Hg7 Mg1 S4 Se4 (P3m1)
functional: PET-OMat-S (machine-learned potential)
elastic stiffness c44: 13.39 GPa
ν (Hill average): 0.348
longitudinal sound velocity vl (polycrystalline): 3.070 km/s
vt (polycrystal): 1.482 km/s
Debye temperature (elastic): 162.6 K

ordered Sn0.5Ge0.5Te (P4/mmm)
functional: DFT-PBEsol
elastic stiffness c44: 20.82 GPa
ν (Hill average): 0.216
longitudinal sound velocity vl (polycrystalline): 3.925 km/s
vt (polycrystal): 2.362 km/s
Debye temperature (elastic): 254.9 K

C3 O1 V4 (R-3m)
functional: MACE-MPA-0 (machine-learned potential)
elastic stiffness c44: 112.4 GPa
ν (Hill average): 0.289
longitudinal sound velocity vl (polycrystalline): 8.883 km/s
vt (polycrystal): 4.837 km/s
Debye temperature (elastic): 747.4 K

InGaTe2 (I4/mcm)
functional: DFT-PBEsol
elastic stiffness c44: 20.61 GPa
ν (Hill average): 0.237
longitudinal sound velocity vl (polycrystalline): 2.877 km/s
vt (polycrystal): 1.690 km/s
Debye temperature (elastic): 182.8 K

Cd1 Hg4 Se2 Te3 (I-4m2)
functional: SevenNet-l3i5 (machine-learned potential)
elastic stiffness c44: 16.72 GPa
ν (Hill average): 0.356
longitudinal sound velocity vl (polycrystalline): 2.752 km/s
vt (polycrystal): 1.301 km/s
Debye temperature (elastic): 134.1 K

Au1 Ca1 Li3 (I4mm)
functional: MACE-MPA-0 (machine-learned potential)
elastic stiffness c44: 10.13 GPa
ν (Hill average): 0.296
longitudinal sound velocity vl (polycrystalline): 3.029 km/s
vt (polycrystal): 1.629 km/s
Debye temperature (elastic): 190.5 K

Ge1 Mn1 Sc1 (P4/nmm)
functional: DFT-r2SCAN
remark: doubtful
elastic stiffness c44: 65.15 GPa
orbital magnetic moment μL of the most magnetic species: 0.009 μB
ν (Hill average): 0.202
longitudinal sound velocity vl (polycrystalline): 5.842 km/s
vt (polycrystal): 3.569 km/s
Debye temperature (elastic): 448.9 K

Ag1 C1 Sc2 Sn1 (P4/mmm)
functional: MACE-MPA-0 (machine-learned potential)
elastic stiffness c44: 60.94 GPa
ν (Hill average): 0.230
longitudinal sound velocity vl (polycrystalline): 5.547 km/s
vt (polycrystal): 3.284 km/s
Debye temperature (elastic): 413.4 K

Ag8 Co1 (I4/mmm)
functional: SevenNet-l3i5 (machine-learned potential)
remark: not the ground state
elastic stiffness c44: 44.44 GPa
ν (Hill average): 0.376
longitudinal sound velocity vl (polycrystalline): 3.900 km/s
vt (polycrystal): 1.736 km/s
Debye temperature (elastic): 225.3 K

Ag3 Ga1 Te4 (I-42m)
functional: PET-OMat-S (machine-learned potential)
elastic stiffness c44: 6.08 GPa
ν (Hill average): 0.444

Co1 F6 Mn1 (R-3)
functional: vdW-DF2
remark: not the ground state
elastic stiffness c44: 49.02 GPa
maximum site-projected spin moment: 2.779 μB
ν (Hill average): 0.155
longitudinal sound velocity vl (polycrystalline): 4.530 km/s
vt (polycrystal): 2.895 km/s
Debye temperature (elastic): 408.9 K

Mg4 Se2 Sn1 Te3 (R3m)
functional: PET-OMAD-S (machine-learned potential)
elastic stiffness c44: 35.28 GPa
ν (Hill average): 0.260
longitudinal sound velocity vl (polycrystalline): 4.225 km/s
vt (polycrystal): 2.406 km/s
Debye temperature (elastic): 274.2 K

Al1 Fe7 (I4/mmm)
functional: MACE-MPA-0 (machine-learned potential)
elastic stiffness c44: 127.5 GPa
ν (Hill average): 0.294
longitudinal sound velocity vl (polycrystalline): 6.394 km/s
vt (polycrystal): 3.455 km/s
Debye temperature (elastic): 502.5 K

C1 Co1 Fe2 Y1 (P4/mmm)
functional: DFT-PBEsol
remark: doubtful: the cell is unstable against strain in DFT
elastic stiffness c44: 83.12 GPa
ν (Hill average): 0.296
longitudinal sound velocity vl (polycrystalline): 6.342 km/s
vt (polycrystal): 3.414 km/s
Debye temperature (elastic): 501.1 K

zinc-blende CdSe (F-43m)
functional: DFT-r2SCAN
elastic stiffness c44: 22.69 GPa
ν (Hill average): 0.366
longitudinal sound velocity vl (polycrystalline): 3.635 km/s
vt (polycrystal): 1.670 km/s
Debye temperature (elastic): 182.5 K
experiment: CdSe (P63mc): Poisson's ratio 0.37, longitudinal speed of sound 3.63 km/s, transverse speed of sound 1.54 km/s (single crystal, 300 K, piezoelectrically active shear mode), Debye temperature 182 K

Au1 Fe1 Pd6 (P4/mmm)
functional: MACE-MPA-0 (machine-learned potential)
elastic stiffness c44: 82.14 GPa
ν (Hill average): 0.339
longitudinal sound velocity vl (polycrystalline): 4.393 km/s
vt (polycrystal): 2.167 km/s
Debye temperature (elastic): 291.1 K

Ga1 Mn1 Sc1 (P4/nmm)
functional: SevenNet-l3i5 (machine-learned potential)
elastic stiffness c44: 34.23 GPa
ν (Hill average): 0.358

GeCO4 (I-4)
functional: SevenNet-l3i5 (machine-learned potential)
elastic stiffness c44: 46.27 GPa
ν (Hill average): 0.225
longitudinal sound velocity vl (polycrystalline): 5.398 km/s
vt (polycrystal): 3.215 km/s
Debye temperature (elastic): 470.1 K

La1 Mn1 Pb2 Ti1 (I-4m2)
functional: MACE-MPA-0 (machine-learned potential)
remark: not the ground state
elastic stiffness c44: 16.43 GPa
ν (Hill average): 0.381
longitudinal sound velocity vl (polycrystalline): 3.054 km/s
vt (polycrystal): 1.337 km/s
Debye temperature (elastic): 152.9 K

Cs1 Hg2 P1 Rb1 Sb1 (P-3m1)
functional: DFT-PBEsol
elastic stiffness c44: 11.13 GPa
ν (Hill average): 0.254
longitudinal sound velocity vl (polycrystalline): 2.751 km/s
vt (polycrystal): 1.579 km/s
Debye temperature (elastic): 160.7 K

Fe2 Ga1 Ti1 (P4/mmm)
functional: MACE-MPA-0 (machine-learned potential)
elastic stiffness c44: 111.6 GPa
ν (Hill average): 0.277
longitudinal sound velocity vl (polycrystalline): 6.003 km/s
vt (polycrystal): 3.333 km/s
Debye temperature (elastic): 476.0 K

Au2 Bi1 Sn1 (P3m1)
functional: SevenNet-l3i5 (machine-learned potential)
elastic stiffness c44: 11.63 GPa
ν (Hill average): 0.432
longitudinal sound velocity vl (polycrystalline): 2.672 km/s
vt (polycrystal): 0.925 km/s
Debye temperature (elastic): 106.8 K

Ag1 Au1 In1 Ni1 (P3m1)
functional: PET-OMat-S (machine-learned potential)
elastic stiffness c44: 35.75 GPa
ν (Hill average): 0.396
longitudinal sound velocity vl (polycrystalline): 3.252 km/s
vt (polycrystal): 1.348 km/s
Debye temperature (elastic): 174.8 K

S5 Se1 Te1 Zn7 (R3m)
functional: Stillinger-Weber (force field)
elastic stiffness c44: 27.07 GPa
ν (Hill average): 0.345
longitudinal sound velocity vl (polycrystalline): 5.688 km/s
vt (polycrystal): 2.765 km/s
Debye temperature (elastic): 331.4 K

Au1 Ni2 V2 (P4/mbm)
functional: SevenNet-l3i5 (machine-learned potential)
elastic stiffness c44: 32.19 GPa
ν (Hill average): 0.418
longitudinal sound velocity vl (polycrystalline): 4.575 km/s
vt (polycrystal): 1.718 km/s
Debye temperature (elastic): 244.1 K

Ag1 As1 Ca1 (P6_3mc)
functional: SevenNet-l3i5 (machine-learned potential)
elastic stiffness c44: 25.74 GPa
ν (Hill average): 0.312
longitudinal sound velocity vl (polycrystalline): 3.939 km/s
vt (polycrystal): 2.060 km/s
Debye temperature (elastic): 242.7 K
experiment: Ag1 As1 Ca1 (P-62m): Debye temperature 278 K (single crystal, calorimetric, low-temperature Cp/T fit with T^3 and T^5 terms)

NaSrSb (P63/mmc)
functional: DFT (LDA)
elastic stiffness c44: 17.06 GPa
ν (Hill average): 0.335
longitudinal sound velocity vl (polycrystalline): 3.396 km/s
vt (polycrystal): 1.693 km/s
Debye temperature (elastic): 182.4 K

HgCd4S5 (I-4)
functional: Stillinger-Weber (force field)
elastic stiffness c44: 42.90 GPa
ν (Hill average): 0.249
longitudinal sound velocity vl (polycrystalline): 4.566 km/s
vt (polycrystal): 2.640 km/s
Debye temperature (elastic): 298.8 K

As1 Ba1 K1 (P-62m), with the lattice vectors of KBaSb
functional: DFT-r2SCAN
elastic stiffness c44: 5.29 GPa

Al4 Cu5 Ni1 (P3m1)
functional: EAM (force field)
elastic stiffness c44: 20.97 GPa
ν (Hill average): 0.373
longitudinal sound velocity vl (polycrystalline): 4.296 km/s
vt (polycrystal): 1.931 km/s
Debye temperature (elastic): 270.2 K

Au7 Cu1 (I4/mmm)
functional: DFT-r2SCAN
elastic stiffness c44: 27.38 GPa
ν (Hill average): 0.435
longitudinal sound velocity vl (polycrystalline): 3.193 km/s
vt (polycrystal): 1.086 km/s
Debye temperature (elastic): 143.4 K

C1 In1 Ti1 W1 (P6_3mc)
functional: SevenNet-0 (machine-learned potential)
elastic stiffness c44: 52.50 GPa
ν (Hill average): 0.323
longitudinal sound velocity vl (polycrystalline): 4.801 km/s
vt (polycrystal): 2.454 km/s
Debye temperature (elastic): 333.0 K